## CoRh2Ge (I4/mmm)
DFT-PBEsol results
ρ: 10.91 g cm⁻³
D(EF): 1.03 per eV per atom

## Fe2AuF3 (C2)
r2SCAN+U results
cell volume per atom: 20.1 A^3/atom

## MoPt2 (Immm)
DFT-PBE results
shear modulus μ: 138.4 GPa
Young's modulus E: 355 GPa

## AuPd4ScGe (P4/mmm)
DFT-r2SCAN results
incompressibility: 157 GPa

## SrSi7P10 (P1)
DFT-r2SCAN results
formation energy: -0.34 eV per atom

## BaSiP2 (C2/c)
r2SCAN+rVV10 results
cell volume per atom: 24.8 A^3/atom

## CoPt (Pnma)
DFT-PBE results
formation energy: -0.07 eV per atom
experiment: CoPt (P4/mmm): formation enthalpy -26.8 kJ/mol, or -0.139 eV/atom (ordered)

## beta-copper pyrophosphate
DFT-r2SCAN results
magnetization M: 0.00 μB per atom

## Eu2HfO4 (P21/c)
DFT-r2SCAN results
magnetization M: 2.00 μB per atom

## CuAu-ordered copper aluminum disulfide
DFT-r2SCAN results
magnetization M: 0.00 μB per atom

## AuCsTe (Pnma)
an optimally tuned hybrid (PBE-based) results
tuned fraction of short-range exact exchange: 34.7 %
position variance ⟨r²⟩ − ⟨r⟩² of the tuning Wannier function: 3.48 Å²

## H30Si14C6O25 (R-3)
DFT-r2SCAN results
formation energy: -1.60 eV per atom

## MnNi6Ge4Si2 (P6/mmm)
DFT-r2SCAN results
magnetization M: 0.00 μB per atom

## Cu2CsIBr2 (Cmcm)
r2SCAN+rVV10 results
calculated E_gap: 2.26 eV

## CaIn2As2 (P63/mmc)
DFT-HSE06 results
calculated direct band gap: 0.57 eV

## AgTlSe (Pnma)
HSEsol results
cell volume per atom: 23.7 A^3/atom
experiment: volume 25.11 Å³/atom (diffraction)